With MACE-MPA-0+D3(BJ) (machine-learned potential), we obtain for O6PbSr2Zr in P4/mmm, tetragonal (constrained to the Ba2ZrPbO6 lattice) a C44 of 55.48 GPa, a VRH Poisson's ratio of 0.256, a polycrystalline longitudinal elastic wave velocity v_l of 5.716 km s⁻¹, a polycrystalline transverse sound velocity of 3.273 km s⁻¹ and an elastic Debye temperature θ_D of 433.0 K.
Calculations on ordered Sc0.5In0.5N in P4/mmm, tetragonal with PET-OMat-S (machine-learned potential) yield a C44 of 121.2 GPa.
With PET-OMat-S+D3(BJ) (machine-learned potential), we obtain for ordered AlSe0.625S0.375 in P3m1, trigonal a C44 of 8.53 GPa.
With PET-OMat-S (machine-learned potential), we obtain for AgCu2Ni in R-3m, rhombohedral a C44 of 39.29 GPa, a VRH Poisson's ratio of 0.345, a polycrystalline longitudinal elastic wave velocity v_l of 4.629 km s⁻¹, a polycrystalline transverse sound velocity of 2.252 km s⁻¹ and an elastic Debye temperature θ_D of 319.4 K.
Calculations on InGa4AlN6 in P3m1 with PET-MAD-S 1.6 (machine-learned potential) yield a C44 of 80.07 GPa.
Calculations on AgF5Li4 in R-3m, rhombohedral with PET-MAD-S 1.6 (machine-learned potential) yield a C44 of 2.34 GPa.
Calculations on Ni2OS in R-3m, rhombohedral with PET-OMat-S (machine-learned potential) yield a C44 of 75.12 GPa, a VRH Poisson's ratio of 0.296, a polycrystalline longitudinal elastic wave velocity v_l of 6.179 km s⁻¹, a polycrystalline transverse sound velocity of 3.324 km s⁻¹ and an elastic Debye temperature θ_D of 477.8 K.
Calculations on AsB2InP2 in I-4m2, tetragonal with PET-OMat-S (machine-learned potential) yield a C44 of 75.57 GPa.
Calculations on AlAsCo2La2 in P4mm, tetragonal with PET-OMat-S (machine-learned potential) yield a C44 of 13.36 GPa.
Calculations on Ru2PtNiSi8 in R3m with SevenNet-l3i5 (machine-learned potential) yield a C44 of 36.10 GPa, a VRH Poisson's ratio of 0.443, a polycrystalline longitudinal elastic wave velocity v_l of 5.350 km s⁻¹, a polycrystalline transverse sound velocity of 1.707 km s⁻¹ and an elastic Debye temperature θ_D of 235.7 K.
With LDA, we obtain for ZrSiTe in P4/nmm a C44 of 57.23 GPa, a VRH Poisson's ratio of 0.194, a polycrystalline longitudinal elastic wave velocity v_l of 4.459 km s⁻¹, a polycrystalline transverse sound velocity of 2.748 km s⁻¹ and an elastic Debye temperature θ_D of 328.0 K.
With PBEsol, we obtain for RuRhAl2 in Fm-3m (on the lattice of RuCoAl2) a C44 of 155.6 GPa, a VRH Poisson's ratio of 0.271, a polycrystalline longitudinal elastic wave velocity v_l of 7.533 km s⁻¹, a polycrystalline transverse sound velocity of 4.221 km s⁻¹ and an elastic Debye temperature θ_D of 606.4 K.
With PET-OMat-S (machine-learned potential), we obtain for Pb5SiSn2 in P3m1, trigonal a C44 of 9.29 GPa.
With PET-OMAD-S (machine-learned potential), we obtain for Al2As2BiGa in P3m1, trigonal (constrained to the GaAl2As2Sb lattice) a C44 of 24.36 GPa, a VRH Poisson's ratio of 0.316, a polycrystalline longitudinal elastic wave velocity v_l of 4.232 km s⁻¹, a polycrystalline transverse sound velocity of 2.195 km s⁻¹ and an elastic Debye temperature θ_D of 250.5 K.
With EAM (force field), we obtain for CoAuAl in P3m1 (remark: doubtful: it relaxed to a cell whose proportions differ from the given one's by over 8%) a C44 of 36.13 GPa, a VRH Poisson's ratio of 0.365, a polycrystalline longitudinal elastic wave velocity v_l of 4.315 km s⁻¹, a polycrystalline transverse sound velocity of 1.992 km s⁻¹ and an elastic Debye temperature θ_D of 270.7 K.
Calculations on AlGa4InP6 in R3, rhombohedral with GFN1-xTB (tight binding) yield a C44 of 29.50 GPa, a VRH Poisson's ratio of 0.282, a hardness (Vickers, empirical estimate) of 5.503 GPa, a polycrystalline longitudinal elastic wave velocity v_l of 5.695 km s⁻¹, a polycrystalline transverse sound velocity of 3.139 km s⁻¹ and an elastic Debye temperature θ_D of 367.9 K.
With MACE-MPA-0 (machine-learned potential), we obtain for CdIn2O6Sn in P-6m2, hexagonal a C44 of 34.24 GPa and a VRH Poisson's ratio of 0.414.
With PET-OMat-S (machine-learned potential), we obtain for C14 Laves phase CaLi2 (constrained to the CaMg2 lattice) a C44 of 2.00 GPa, a VRH Poisson's ratio of 0.414, a polycrystalline longitudinal elastic wave velocity v_l of 4.290 km s⁻¹, a polycrystalline transverse sound velocity of 1.645 km s⁻¹ and an elastic Debye temperature θ_D of 182.4 K.
Calculations on L12 Ga3Sc with PBEsol yield a C44 of 41.87 GPa, a VRH Poisson's ratio of 0.277, a polycrystalline longitudinal elastic wave velocity v_l of 4.750 km s⁻¹, a polycrystalline transverse sound velocity of 2.638 km s⁻¹ and an elastic Debye temperature θ_D of 343.0 K.
With GFN1-xTB (tight binding), we obtain for Al5PAs4 in R3m a C44 of 25.26 GPa, a VRH Poisson's ratio of 0.310, a hardness (Vickers, empirical estimate) of 4.448 GPa, a polycrystalline longitudinal elastic wave velocity v_l of 5.465 km s⁻¹, a polycrystalline transverse sound velocity of 2.868 km s⁻¹ and an elastic Debye temperature θ_D of 343.0 K.
Calculations on HfZrN2 in P4/mmm with PET-OMat-S (machine-learned potential) yield a C44 of 102.0 GPa, a VRH Poisson's ratio of 0.274, a polycrystalline longitudinal elastic wave velocity v_l of 6.374 km s⁻¹, a polycrystalline transverse sound velocity of 3.559 km s⁻¹ and an elastic Debye temperature θ_D of 516.8 K.
When SrSi2 (P4332) is measured, the Debye temperature is 380 K (polycrystal, from elastic constants, quoted from Hashimoto et al.). Calculations on SrSi2 in P-3m1 with PET-OMAD-S (machine-learned potential) yield a C44 of 46.64 GPa, a VRH Poisson's ratio of 0.261, a polycrystalline longitudinal elastic wave velocity v_l of 5.240 km s⁻¹, a polycrystalline transverse sound velocity of 2.982 km s⁻¹ and an elastic Debye temperature θ_D of 349.1 K.
With LDA, we obtain for AsCd2I in R3m, rhombohedral (remark: doubtful) a C44 of 3.15 GPa, a VRH Poisson's ratio of 0.389, a polycrystalline longitudinal elastic wave velocity v_l of 2.700 km s⁻¹, a polycrystalline transverse sound velocity of 1.149 km s⁻¹ and an elastic Debye temperature θ_D of 123.2 K.
With EAM (force field), we obtain for AgAl2Ti in P4/mmm, tetragonal (remark: doubtful: it relaxed to a cell whose proportions differ from the given one's by over 8%) a C44 of 27.77 GPa, a VRH Poisson's ratio of 0.378, a polycrystalline longitudinal elastic wave velocity v_l of 4.735 km s⁻¹, a polycrystalline transverse sound velocity of 2.099 km s⁻¹ and an elastic Debye temperature θ_D of 272.9 K.